Simulation summary

beta-bismuth monoiodide [C2/m, No. 12], Si_Bi defect (3-fold site), substitution level 1/12 by r2SCAN+D3(BJ) → substitution energy 1.61 eV
Cd2V2O7 [C2/m], (110) surface, 16.6 Å film by B3LYP → calculated smallest direct gap 4.439 eV
BaSeTe [Cc, No. 9] by GGA-PBEsol → lattice constant a 10.07 Å, lattice constant b 5.068 Å, lattice constant c 9.510 Å, β of the conventional cell 116.9 °
calcium gallium nitride CaGaN [P4/nmm, No. 129] by GGA-PBE → lattice constant a 3.598 Å, lattice constant c 7.559 Å [lab value: a = 3.57, c = 7.558 Å (Z phase, filled θ-CuTi type)]
aluminum monosulfide, Cd_Al defect in a sheet, substitution level 1/18 by r²SCAN (remark: doubtful) → net spin moment of the cell 1 μB
wurtzite cadmium selenide [P63mc, No. 186], (10-10) slab, 7.6 Å thick film by r²SCAN → ionization potential 5.96 eV [lab value: CdSe (wurtzite, P63mc): ionisation energy = 6.62 eV (photothreshold)]
PtNiCu6 [P4/mmm], Zn substituting for Ni, 1 in 4 by DFT-LDA → density of states within about 0.4 eV of the Fermi level 0.404 states/eV per atom
Ga2AsSb [R3m, No. 160], (11-20) slab, 4.2 Å thick film by GGA-PBEsol → electron affinity 3.84 eV
Nb2AsP [Imm2, No. 44], (010) slab, 10.1 Å thick film by DFT-LDA → density of states within about 0.2 eV of the Fermi level 0.542 states/eV per atom
gamma′-Co3Ti by GGA-PBEsol → density of states within about 0.2 eV of the Fermi level 1.324 states/eV per atom, mean Fermi velocity 2.307 10⁵ m/s, spin polarisation near the Fermi level -42.26 %, largest spin moment on one atom 0.915 μB
PbSiC2 [P3m1] by GGA-PBEsol → lattice constant a 3.389 Å, lattice constant c 16.88 Å
magnesium zinc oxide MgZnO2 [R3m, No. 160], Li_Mg defect, biaxial ε∥ = +0.8% in (0001) ({111} in cubic indices), 25% Li by LAK → net spin moment of the cell 1 μB, largest spin moment on one atom 0.275 μB
strontium selenide [Fm-3m, No. 225], V_Se^{0} defect, 32 atoms per supercell by PBE0 → calculated widest gap near the Fermi level 2.262 eV, calculated gap between filled and empty levels 1.279 eV, largest spin moment on one atom 0.000 μB [lab value: undoped SrSe (NaCl structure, Fm-3m): band gap = 3.81 eV (2 K, indirect, X-Gamma)]
In3Al2As2Sb3 [R3m], (11-20) surface, 6.7 Å film by revPBE+D3(BJ) → electron affinity 4.26 eV
alpha-zirconium monosilicide [Pnma, No. 62] by PET-OMAD-S (machine-learned potential) → formation energy -1.03 eV/atom [lab value: formation enthalpy = -37 kcal/mol (FeB type, 298 K)]
As2Si3O9 [P63/m], sheet, 2 layers by PBE+D3(BJ) → cleavage energy 0.46 J/m2
scandium nitride, (001)-oriented slab, around 9 angstroms thick, outermost scandium swapped out for aluminum by TPSS → electron affinity 4.80 eV
Mo4STe7 [Pm, No. 6], 2D sheet, 2-layer slab by optB86b-vdW (remark: doubtful) → work function 4.55 eV
intermetallic FeNi3 [Fm-3m, No. 225] by GGA-PBEsol → density of states within about 0.4 eV of the Fermi level 1.379 states/eV per atom, spin polarisation near the Fermi level -47.54 %, largest spin moment on one atom 2.774 μB [lab value: FeNi3 (Pm-3m): ordered moment = 2.97 μB (for Fe, neutron diffraction)]
chromium monotelluride [Fm-3m, No. 225], (001) slab, 11.4 Å thick film by GGA-PBE → surface energy 0.30 J/m2
AlInAsSb [R3m, No. 160], (11-20) slab, 7.9 Å thick film by WC → work function 3.95 eV
Sn3S2Se4 [Cm], sheet, 1 layer by PBE+D3(BJ) (remark: doubtful) → electron affinity 5.11 eV
Ba2Sr2Hf3ZrO12 [P-1] by GGA-PBE → volume 14.4 Å³/atom
SnGeTe2 [Cm], (010) surface, 6.4 Å film by HSE → calculated band gap 0.59 eV